Computed values

According to Boltzmann equation in r²SCAN+rVV10, MgIn<sub>2</sub>Se<sub>2</sub>S<sub>2</sub> [No. 166] has a wave-like tunneling fraction of the lattice thermal conductivity at 300 K from the Boltzmann transport equation with r2SCAN of 1.59 %, a r2SCAN Boltzmann-transport lattice thermal conductivity anisotropy (highest/lowest direction) at 300 K of 6.84, a 300 K lattice thermal conductivity (LTC) in the lowest-κ direction from r2SCAN Boltzmann transport calculations of 1.63 W m⁻¹ K⁻¹, a r2SCAN Boltzmann-equation mean phonon linewidth relative to frequency at 300 K of 1.74 %, a Tr(κ<sub>L</sub>)/3 at 300 K from DFT (r2SCAN) and the Boltzmann transport equation of 7.95 W m⁻¹ K⁻¹ and an average lattice thermal conductivity at 300 K for a grain size of 50 nm (r2SCAN+rVV10) of 3.8 W m⁻¹ K⁻¹. According to Boltzmann equation in r²SCAN+rVV10, chalcopyrite CdSiAs<sub>2</sub> [No. 122] has a wave-like tunneling fraction of the lattice thermal conductivity at 300 K from the Boltzmann transport equation with r2SCAN of 1.54 %, a r2SCAN Boltzmann-transport lattice thermal conductivity anisotropy (highest/lowest direction) at 300 K of 1.12, a 300 K lattice thermal conductivity (LTC) in the lowest-κ direction from r2SCAN Boltzmann transport calculations of 6.88 W m⁻¹ K⁻¹, a r2SCAN Boltzmann-equation mean phonon linewidth relative to frequency at 300 K of 1.02 % and an average lattice thermal conductivity at 300 K (r2SCAN+rVV10) of 7.42 W m⁻¹ K⁻¹. According to Boltzmann equation in r²SCAN, zinc-blende AlSb has a wave-like tunneling fraction of the lattice thermal conductivity at 300 K from the Boltzmann transport equation with r2SCAN of 0.41 %, a r2SCAN Boltzmann-transport lattice thermal conductivity anisotropy (highest/lowest direction) at 300 K of 1.00, a 300 K lattice thermal conductivity (LTC) in the lowest-κ direction from r2SCAN Boltzmann transport calculations of 61.38 W m⁻¹ K⁻¹, a r2SCAN Boltzmann-equation mean phonon linewidth relative to frequency at 300 K of 0.17 % and an average κ<sub>L</sub> (r2SCAN, 300 K) of 61.4 W m⁻¹ K⁻¹. In experiments on it, the thermal conductivity is 56 W/(m K) (300 K). According to Boltzmann equation in r²SCAN+rVV10, Ga<sub>2</sub>SbSe<sub>4</sub> [No. 126] has a wave-like tunneling fraction of the lattice thermal conductivity at 300 K from the Boltzmann transport equation with r2SCAN of 6.41 %, a r2SCAN Boltzmann-transport lattice thermal conductivity anisotropy (highest/lowest direction) at 300 K of 2.05, a 300 K lattice thermal conductivity (LTC) in the lowest-κ direction from r2SCAN Boltzmann transport calculations of 1.88 W m⁻¹ K⁻¹, a r2SCAN Boltzmann-equation mean phonon linewidth relative to frequency at 300 K of 1.47 %, a Tr(κ<sub>L</sub>)/3 at 300 K from DFT (r2SCAN) and the Boltzmann transport equation of 2.54 W m⁻¹ K⁻¹ and an average lattice thermal conductivity at 300 K for a grain size of 20 nm (r2SCAN+rVV10) of 1.03 W m⁻¹ K⁻¹. At the Boltzmann equation in r²SCAN level, Sr<sub>2</sub>Zr<sub>7</sub>O<sub>16</sub> [No. 148] shows a wave-like tunneling fraction of the lattice thermal conductivity at 300 K from the Boltzmann transport equation with r2SCAN of 11.93 %, a r2SCAN Boltzmann-transport lattice thermal conductivity anisotropy (highest/lowest direction) at 300 K of 1.18, a 300 K lattice thermal conductivity (LTC) in the lowest-κ direction from r2SCAN Boltzmann transport calculations of 5.67 W m⁻¹ K⁻¹, a mean phonon Γ/ω (r2SCAN, 300 K) of 2.3 % and a Tr(κ<sub>L</sub>)/3 at 300 K from DFT (r2SCAN) and the Boltzmann transport equation of 6.02 W m⁻¹ K⁻¹. At the Boltzmann equation in r²SCAN level, Cu2MgSiS4 [Pmn21] shows a wave-like tunneling fraction of the lattice thermal conductivity at 300 K from the Boltzmann transport equation with r2SCAN of 4.00 %, a r2SCAN Boltzmann-transport lattice thermal conductivity anisotropy (highest/lowest direction) at 300 K of 1.28, a 300 K lattice thermal conductivity (LTC) in the lowest-κ direction from r2SCAN Boltzmann transport calculations of 4.15 W m⁻¹ K⁻¹, a r2SCAN Boltzmann-equation mean phonon linewidth relative to frequency at 300 K of 2.70 % and an average κ<sub>L</sub> (r2SCAN, 300 K) of 4.8 W m⁻¹ K⁻¹. According to Boltzmann equation in r²SCAN, LiZnInF<sub>6</sub> [No. 150] has a wave-like tunneling fraction of the lattice thermal conductivity at 300 K from the Boltzmann transport equation with r2SCAN of 34.00 %, a r2SCAN Boltzmann-transport lattice thermal conductivity anisotropy (highest/lowest direction) at 300 K of 1.14, a 300 K lattice thermal conductivity (LTC) in the lowest-κ direction from r2SCAN Boltzmann transport calculations of 1.70 W m⁻¹ K⁻¹, a r2SCAN Boltzmann-equation mean phonon linewidth relative to frequency at 300 K of 5.40 % and a Tr(κ<sub>L</sub>)/3 at 300 K from DFT (r2SCAN) and the Boltzmann transport equation of 1.78 W m⁻¹ K⁻¹. According to Boltzmann equation in r²SCAN+rVV10, Mg<sub>4</sub>TeS<sub>3</sub> [No. 160] has a wave-like tunneling fraction of the lattice thermal conductivity at 300 K from the Boltzmann transport equation with r2SCAN of 1.45 %, a r2SCAN Boltzmann-transport lattice thermal conductivity anisotropy (highest/lowest direction) at 300 K of 2.86, a vdW-corrected r2SCAN phonon thermal conductivity κ<sub>ph</sub> in the direction of poorest heat conduction at 300 K of 5.23 W m⁻¹ K⁻¹, a r2SCAN Boltzmann-equation mean phonon linewidth relative to frequency at 300 K of 0.78 % and a Tr(κ<sub>L</sub>)/3 at 300 K from DFT (r2SCAN) and the Boltzmann transport equation of 11.72 W m⁻¹ K⁻¹.